According to MACE-MPA-0 (machine-learned potential), Ta2Pb2Se3S (Cm) has an energy of formation of -0.71 eV per atom.
According to HSE, YTlGeBr₆ (P312, no. 149) has an energy of formation of -1.41 eV per atom.
At the LDA level, Sr₂CuGe₂ (C2/m, no. 12) (remark: doubtful: it includes the strain energy of another functional's geometry) shows an energy of formation of -0.51 eV per atom.
According to HSE, Li2ZnGeO4 (Pmn21) has an energy of formation of -1.95 eV per atom.
According to PET-OMat-S (machine-learned potential), TiRu₂Pt₂Al₃ (P4mm, no. 99) has an energy of formation of -0.87 eV per atom.
At the optPBE-vdW level, Co12Ni3Pd (P-6m2) (remark: doubtful: it includes the strain energy of another functional's geometry) shows an energy of formation of 0.04 eV per atom.
According to GGA-PBEsol, CeSiO4 (I41/amd) has an energy of formation of -3.18 eV per atom. In the lab, CeSiO4 (I41/amd) shows a formation enthalpy of -1972 kJ/mol, or -3.406 eV/atom (powder, 298 K, oxide melt solution calorimetry).
According to PET-OMAD-S (machine-learned potential), Ta₄Te₅S₃ (Pm, no. 6) (remark: doubtful: it includes the strain energy of another functional's geometry) has an energy of formation of -0.63 eV per atom.